Sc4PtNi2Ga (space group R-3m) by PBEsol -> incompressibility 118 GPa
Hf8Ru3Pt (space group P4/mmm) by LDA -> density of electronic states g(E) within roughly 0.4 eV on either side of the Fermi level 0.927 states/eV per atom
Hf2SnV2S10 (space group P-3m1), at the lattice parameters of Hf2SnV2Se10 by r2SCAN -> net spin moment 0.13 μB/atom
In2Al2BP5 (space group Cm), +2.4% equibiaxial strain in (010) by LDA -> calculated E_g 0.66 eV
NiPt2Al4 (space group C2/m) by PBEsol -> mean atomic volume 14.7 Å^3/atom
Sc4In3N7 (space group I4/mmm), I4/mmm order with 19% unlike pairs by PET-OMat-S+D3(BJ) (machine-learned potential) -> energy difference ΔE with respect to the I4mm ordered configuration -17.19 meV per atom
MgTaCo2 (space group Fm-3m) by EAM (force field) -> isotropic shear modulus μ (Hill approximation) 35.63 GPa, Hill-averaged Young's modulus 98.18 GPa, stiffness matrix element C11 157.4 GPa, stiffness matrix element C12 122.0 GPa, stiffness matrix element C44 56.74 GPa, isotropic Poisson ratio (VRH) 0.378
Mn2Ge (space group P63/mmc), no spin by r2SCAN -> density of electronic states g(E) within roughly 0.4 eV on either side of the Fermi level 1.773 states/eV per atom
CdO (space group Fm-3m), -1% biaxial strain in the (001) plane by rev-vdW-DF2 -> mean atomic volume 13.2 Å^3/atom; vs experimental value: unstrained CdO (Fm-3m): volume 12.94 Å³/atom (diffraction)
TaNb6 (space group I4/mmm) by HSE06 -> ΔE_f 0.00 eV atom⁻¹
CuFeCoSnGe (space group Pmma), moments aligned ↑↑↓↓ by PBEsol (remark: doubtful) -> energy referenced to the calculation started from parallel spins 39.25 meV per Fe atom
Pb6SiSe8 (space group F-43m) by MACE-MPA-0 (machine-learned potential) -> isotropic shear modulus μ (Hill approximation) 6.76 GPa, Hill-averaged Young's modulus 17.04 GPa, stiffness matrix element C11 18.45 GPa, stiffness matrix element C12 8.56 GPa, stiffness matrix element C44 8.33 GPa, isotropic Poisson ratio (VRH) 0.261